First-principles data

CoPd3 (space group P6_3/mmc) was studied in AM05+SOC, where its calculated bandgap equals 0.0 eV.
Within r²SCAN, Rb2MgIBr3 (space group Immm) (pressure: 1.5 GPa) is found to have a calculated bandgap of 4.2 eV.
HfZr2Ru4Ge2Si2 (space group Immm) was studied in HSEsol, where its calculated bandgap equals 0.0 eV.
Within r2SCAN+D3(BJ), AgF2 (space group Immm) is found to have a calculated bandgap of 0.0 eV. As measured, AgF2 (alpha-AgF2, Pbca) has a band gap of 2.2 eV (ceramic, spectroscopic ellipsometry).
Within B3LYP+SOC, C2H18CdN2O12S2 (space group P-1) (pressure: 1.5 GPa) is found to have a calculated bandgap of 6.9 eV.
MgMoF6 (space group P-31c) was studied in HSE06, where its calculated bandgap equals 2.2 eV.
CeHI2 (space group P6_3/mmc) was studied in rev-vdW-DF2+SOC, where its calculated bandgap equals 0.0 eV.
C26H10F2N4S2 (space group P-1) (at 4 GPa) was studied in r2SCAN+D3(BJ) (remark: doubtful: the cell isn't fully relaxed), where its calculated bandgap equals 0.5 eV.
Within r2SCAN+D3(BJ), C20H16Br2 (space group P-1) is found to have a calculated bandgap of 3.2 eV.
RuGe (space group Pnma) was studied in vdW-DF3-opt2, where its calculated bandgap equals 0.0 eV. When RuGe (B20 cubic, P213) is measured, the band gap is 0.15 eV (ceramic, electrical resistivity).
ordered Cd0.6Zn0.4Se (space group Imm2) was studied in r2SCAN0, where its calculated bandgap equals 2.7 eV. Measurements on Cd0.6Zn0.4Se (alloy, hexagonal wurtzite, P63mc) find a band gap of 2.2 eV (film, 300 K, optical transmission).
Within HSE06, K4WO5 (space group I4) is found to have a calculated bandgap of 4.8 eV.
Within PBEsol, HfNiGe (space group P4/nmm) is found to have a calculated bandgap of 0.0 eV.
ordered Hf0.25Zr0.25Ti0.5PdCuIn (space group I-42m) (constrained to the HfZrTi2Pd4Cu4Al4 lattice) was studied in PBEsol, where its calculated bandgap equals 0.0 eV.
Within HSE12s, Sr2CaRuO6 (space group I4/m) (biaxially strained by -2.4% in the (001) plane) (remark: doubtful) is found to have a calculated bandgap of 1.0 eV.
Within r2SCAN+rVV10, SrY2S3 (space group P-3m1) (ordered P-3m1 structure with 33% unlike-atom pairs) is found to have a calculated bandgap of 0.0 eV.
Within HISS, YScTi2V2Ir4 (space group C222) is found to have a calculated bandgap of 0.0 eV.
Within r²SCAN, EuZn (space group Pnma) (remark: doubtful: it relaxed to a cell whose proportions differ from the given one's by over 8%) is found to have a calculated bandgap of 0.0 eV.
Within PBEsol+DMFT, WMn4Al (space group F-43m) is found to have a calculated bandgap of 0.0 eV.
MnB (space group Cmcm) (+0.8% biaxial strain in the (010) plane) was studied in HSE06, where its calculated bandgap equals 0.0 eV. In the lab, unstrained MnB (Pnma) shows a band gap of 0 eV (a metal, no gap).
Within AM05, Mg3Zr4Al (space group P4/mmm) is found to have a calculated bandgap of 0.0 eV.
Sr2MgH6 (space group P-3m1) was studied in M06-SX, where its calculated bandgap equals 4.2 eV.
Ca2Pd3AgGa4 (space group P-4m2) (biaxially strained by -0.5% in the (001) plane) was studied in mBEEF, where its calculated bandgap equals 0.0 eV.
Cu5In2 (space group Cccm) (constrained to the Ag5In2 lattice) was studied in HSE06, where its calculated bandgap equals 0.0 eV.